Simulation summary

Q: What does DFT (PBEsol) give for InScO3 (space group No. 12) (pressurized to 2.5 GPa)?
A: The calculated smallest direct gap is 3.020 eV.

Q: What does SevenNet-0 (machine-learned potential) give for SnSi4 (space group No. 160) (-2.4% biaxial strain parallel to (0001))?
A: The volume is 22.1 Å³ per atom.

Q: What does DFT (PBEsol) give for CoCu (space group No. 65)?
A: The density of states within about 0.2 eV of the Fermi level is 1.016 states/eV per atom, the mean Fermi velocity is 3.164 10⁵ m/s, the spin polarisation near the Fermi level is -67.01 % and the largest spin moment on one atom is 1.604 μB.

Task: estimate the PET-MAD-S 1.6 (machine-learned potential) result for Ti3CoPd2Ge3 (space group No. 38) (uniaxial strain ε = -2% along [001]).
Answer: volume 14.8 Å³ per atom

Q: What does PBE+D3(BJ) give for KAgBr2 (space group No. 164)?
A: The lowest optical phonon at the zone centre (negative if imaginary) is 61.49 cm⁻¹, the mean electronic relative permittivity is 3.716, the long-wavelength refractive index (mean over directions) is 1.928 and the birefringence (extraordinary less ordinary index) is -0.082.

Task: estimate the DFT (r2SCAN) result for CdZn2Te3 (space group No. 20) (+2.25% biaxial strain parallel to (100)).
Answer: volume 31.2 Å³ per atom

Q: What does PET-MAD-S 1.6+D3(BJ) (machine-learned potential) give for HfTi3O8 (space group No. 65)?
A: The volume is 10.8 Å³ per atom.

Task: estimate the rVV10 result for PdSeS (space group P21/c) (+1% uniaxial strain along [001], other dimensions held).
Answer: energy relative to the unstrained cell 0.216 meV/atom and uniaxial stress, positive in tension 0.288 GPa

Task: estimate the DFT (PBEsol) result for TiVGe2 (space group No. 47) (pressurized to 6 GPa).
Answer: calculated band gap 0.00 eV

Q: What does PW91 give for Si5GeP8 (space group No. 6)?
A: The density of states within about 0.4 eV of the Fermi level is 0.119 states/eV per atom.

Task: estimate the DFT (r2SCAN) result for Fe3V2CrO8 (space group No. 166).
Answer: largest spin moment on one atom 3.740 μB

Task: estimate the PET-MAD-S 1.6 (machine-learned potential) result for Ti3VB4 (space group No. 6) (+3% (001) biaxial strain, out-of-plane dimension fixed).
Answer: energy relative to the unstrained cell 24.85 meV/atom and mean in-plane stress, positive in tension 12.44 GPa

Task: estimate the MEAM (force field) result for dhcp Pd (+2% biaxial strain parallel to (0001)).
Answer: volume 15.0 Å³ per atom
Measurements on unstrained Pd (Fm-3m) find a volume of 14.71 Å³/atom (diffraction).

Task: estimate the SCAN result for Pt4GeSi (space group P-6m2) (at 2.5 GPa).
Answer: density of states within about 0.2 eV of the Fermi level 0.422 states/eV per atom

Q: What does DFT (LDA) give for Li2LuCl5 (space group No. 87) (uniaxial strain ε = -2.25% along [110]) (remark: doubtful)?
A: The hole mass (harmonic mean over directions) is 1.091 m_e.

Task: estimate the HSE06@PBE result for cubic K2ReBr6 (space group Fm-3m) (+2% biaxial strain in the (111) plane, other dimensions held) (remark: not the ground state).
Answer: magnetic moment 0.33 μB per atom

Task: estimate the PBE+D3(BJ) result for 1T-PtSe2 (space group No. 164) (+1.5% (0001) biaxial strain, out-of-plane dimension fixed).
Answer: mean distance to the nearest neighbour 2.544 Å, shortest distance from Se to its first shell of neighbours 2.544 Å and longest distance from Se to its first shell of neighbours 2.544 Å

Q: What does DFT (PBE) give for PtAs2 (space group No. 205)?
A: The lowest optical phonon at the zone centre (negative if imaginary) is 97.53 cm⁻¹.

Q: What does PBE0@PBE give for MoWS4 (space group No. 187) (+2% biaxial strain parallel to (0001))?
A: The calculated band gap is 1.81 eV.
Experimentally, unstrained MoWS4 (alloy, P63/mmc) has a band gap of 1.4 eV (photoluminescence at ambient conditions).

Q: What does GFN1-xTB (tight binding) give for In5PAs4 (space group No. 82) (-1% biaxial strain parallel to (001))?
A: The volume is 27.6 Å³ per atom.

Q: What does hybrid DFT (HSE06) give for In2PAs (space group No. 115) (+1.2% shear deformation between [110] and [001])?
A: The calculated band gap is 0.92 eV.

Q: What does AM05 give for B2 CoFe (space group Pm-3m)?
A: The density of states within about 0.2 eV of the Fermi level is 0.766 states/eV per atom, the mean Fermi velocity is 3.650 10⁵ m/s, the spin polarisation near the Fermi level is -58.12 % and the largest spin moment on one atom is 2.709 μB.
In the lab, it shows an ordered moment of 2.9 μB (for Fe, ordered alloy, neutron diffraction and magnetometer).

Task: estimate the PET-OMAD-S (machine-learned potential) result for NaLiS2 (space group No. 194) (-1.5% biaxial strain parallel to (0001)).
Answer: volume 18.6 Å³ per atom

Q: What does TPSS give for Ta2MoWSi8 (space group No. 21)?
A: The calculated band gap is 0.00 eV.

Task: estimate the DFT (LDA) result for SiH4 (space group No. 63).
Answer: formation energy 0.25 eV per atom

Q: What does MACE-MPA-0 (machine-learned potential) give for CuZr (space group No. 221)?
A: The volume is 17.5 Å³ per atom.

Q: What does DFT (PBE) give for cubic HfO2 (space group Fm-3m)?
A: The volume is 10.9 Å³ per atom.
In experiments on it, the volume is 11.15 Å³/atom (diffraction).

Q: What does GW (G0W0@PBE) give for YScInN3 (space group No. 156) (+3% biaxial strain parallel to (0001))?
A: The calculated band gap is 2.07 eV.

Q: What does DFT (PBEsol) give for Li3NbS4 (space group No. 215)?
A: The volume is 27.2 Å³ per atom.

Task: estimate the hybrid DFT (HSE06) result for LaNbO4 (space group No. 115).
Answer: calculated smallest direct gap 3.446 eV
Experiment gives LaNbO4 (C2/c) an optical gap of 4.35 eV (from a fit that allows for excitons, at an unstated temperature, by diffuse reflectance, on a powder).

Task: estimate the DFT (PBE) result for Al3Fe (space group Pm-3m) (-1.2% biaxial strain in the (110) plane) (remark: doubtful).
Answer: density of states within about 0.2 eV of the Fermi level 0.732 states/eV per atom, mean Fermi velocity 3.683 10⁵ m/s, energy relative to the unstrained cell 3.165 meV/atom and mean in-plane stress, positive in tension -3.144 GPa

Q: What does DFT (r2SCAN) give for α-Sn (space group Fd-3m)?
A: The shear modulus (Hill average) is 25.31 GPa, the Young's modulus (Hill average) is 63.59 GPa, the elastic constant C11 is 67.40 GPa, the elastic constant C12 is 31.54 GPa, the elastic constant C44 is 31.88 GPa and the Poisson's ratio (Hill average) is 0.256.
Experimentally, it has a C11 of 70 GPa (inelastic neutron scattering data), a C12 of 29.3 GPa (gray tin, 300 K) and a C44 of 36.2 GPa (inelastic neutron scattering). Experimentally, Sn (I41/amd) has a shear modulus of 20 GPa, a Young's modulus of 55 GPa (298 K) and a Poisson's ratio of 0.34 (298 K).